Simulation summary

crystal	space group	system	experiment	functional	remark	result
Mn₂Pd₄SnSb (manganese palladium tin antimonide)	R3̄m, no. 166	-	-	r2SCAN	-	lattice constant a 4.533 Å; lattice constant c 22.22 Å
MgTiTa intermetallic	P4/nmm, no. 129	-	-	HSE06	-	calculated band gap 0.00 eV
MgGeP2	I-42d	Se substituting for Ge, 12.5% Se	undoped MgGeP2 (sphalerite, F-43m): band gap 2.0 eV	HLE16	-	calculated widest gap near the Fermi level 0.932 eV; calculated gap between filled and empty levels 0.932 eV
GaI₂ (gallium iodide)	C2, no. 5	-	-	rMS-RPBEl	doubtful: it includes the strain energy of another functional's geometry	energy of formation -0.43 eV/atom
LaNi₂Pt₂Ga₆ intermetallic	Amm2, no. 38	-	-	SevenNet-0 (machine-learned potential)	-	transverse speed of sound in a polycrystal 1.516 km/s; elastic Debye temperature 200.6 K
SrLa2S2F4	I4/mmm	Ba substituting for La, 1 in 10	-	r2SCAN+rVV10	doubtful	net spin moment of the cell 0.429 μB; largest spin moment on one atom 0.043 μB
ordered Ba₀.₅Sr₀.₅LaNSe	Pc, no. 7	-	-	PET-OMat-S (machine-learned potential)	-	energy of formation -1.61 eV/atom
Hf₃IrAl₃Si₂ (hafnium iridium aluminum silicide)	P6̄2m, no. 189	(101̄0) slab, film thickness 22.7 Å	-	PBEsol	-	work function 3.68 eV
BaMg₂PtAu intermetallic	I4mm, no. 107	neutral Pt antisite on the Au site (Pt_Au), calculated in a cell of 25 atoms	-	rev-vdW-DF2	-	density of states within about 0.4 eV of the Fermi level 0.401 states/eV per atom
Ca1 Ga1 Ir1 O6 Sr1	Cm, no. 8	-	-	PBEsol	-	energy of formation -2.01 eV/atom
Cu7Ge	Fm-3m	neutral Ge vacancy, 32-atom cell, Ge-rich	-	PBEsol	-	defect formation energy 1.47 eV
Ru₂Al₁₁Pb intermetallic	P1, no. 1	intermediate pair	-	HSEsol+SOC	doubtful: it includes the strain energy of another functional's geometry	interaction energy of the pair (negative for attraction) -0.134 eV
ZrNiSi (zirconium nickel silicide)	P6₃mc, no. 186	-	-	PBEsol	-	energy of formation -0.93 eV/atom
Bi1 C2 Ga1 Sc4	P6̄m2, no. 187	(112̄0) slab, film thickness 5.0 Å	-	PBEsol	-	work function 3.53 eV
La2Ga2Sn	P4/mbm	neutral Ga vacancy, 30-atom cell	-	r2SCAN	-	largest shift of a host atom 0.100 Å
SrCa₂Pd₂ intermetallic	P4/mbm, no. 127	(100) slab, film thickness 7.9 Å	-	WC	-	work function 1.15 eV
Ag₄Co₃IrTe₈ (silver cobalt iridium telluride)	R3̄m, no. 166	-	-	HSE06	doubtful: it includes the strain energy of another functional's geometry	energy of formation -0.18 eV/atom
ordered In₁.₅Ga₀.₅NAs	Amm2, no. 38	neutral N antisite on the As site (N_As), calculated in a cell of 32 atoms	-	r2SCAN	-	mean outward shift of the defect site's first shell of neighbours -0.340 Å; largest shift of a host atom 0.360 Å
ordered GaSe₀.₇₅S₀.₂₅	C2/m, no. 12	neutral Se vacancy defect (Vac_Se) (site 2 of 3), 32-atom simulation cell, with respect to the elemental phases	-	rVV10	-	defect formation energy 2.69 eV
B2 RuAl	Pm3̄m, no. 221	Ti substituting for Ru (Ti_Ru), 1/16 substitution	-	r2SCAN+SOC	-	density of states within about 0.4 eV of the Fermi level 0.630 states/eV per atom
CaHfO₃ (calcium hafnium oxide)	Cmcm, no. 63	La substituting for Ca (La_Ca) (4-fold site), 1/8 substitution	-	PBEsol	-	substitution energy 0.85 eV
NbW3Se4Te4	Pm	neutral Nb-on-Te antisite (site 2 of 4), 24-atom cell, from the pure elements	-	r2SCAN	doubtful: it includes the strain energy of another functional's geometry	defect formation energy 2.51 eV
Ti3Ni2Si4	C2/m	Ag substituting for Ni, 1 in 8	-	optPBE-vdW	-	density of states within about 0.4 eV of the Fermi level 0.538 states/eV per atom
LaYAgAl	P4mm	In substituting for Al, 1 in 8	-	r2SCAN+SOC	-	substitution energy -0.35 eV
Ba3Sc2Cu2O5S2	I4/mmm	Cd substituting for Cu, 1 in 4	undoped Ba3Sc2Cu2O5S2 (I4/mmm): band gap 3.24 eV (powder, diffuse reflectance)	HSEsol	doubtful: a hybrid seldom loses a moment, so this one has probably kept a false state from its start	calculated widest gap near the Fermi level 2.238 eV; calculated gap between filled and empty levels 0.000 eV; net spin moment of the cell 0.000 μB; largest spin moment on one atom 0.000 μB
Ge11 Si1	Pm, no. 6	P substituting for Si (P_Si), 1/4 substitution	-	r2SCAN	-	lattice constant a 6.952 Å; lattice constant b 4.002 Å; lattice constant c 9.803 Å; mean distance from the doped site to its 4 nearest neighbours 2.433 Å; change in volume per atom 0.825 %
O5 Si1 W1	C2/c, no. 15	Bi substituting for Si (Bi_Si), 1/4 substitution	-	rMGGAC	-	calculated widest gap near the Fermi level 1.814 eV; calculated gap between filled and empty levels 0.229 eV
Fe4Al3Si	P4/mmm	-	-	PBEsol	-	net moment 0.22 μB/atom
TiMo₃Se₈ (titanium molybdenum selenide)	Pmm2, no. 25	As substituting for Se (As_Se) (site 3 of 4), 1/16 substitution	-	LDA	-	density of states within about 0.4 eV of the Fermi level 0.518 states/eV per atom
ordered K₀.₅Na₀.₅HgBr₃	R3̄, no. 148	(112̄0) slab, film thickness 14.2 Å	-	r2SCAN	-	ionization energy 6.95 eV
TaNb₆Mo₂ intermetallic	C2/m, no. 12	-	-	MS1	-	density of states within about 0.2 eV of the Fermi level 1.057 states/eV per atom
Mg₂LaAu₄Zn intermetallic	R3̄m, no. 166	(101̄0) slab, film thickness 3.9 Å	-	PBEsol	-	surface energy 1.06 J/m2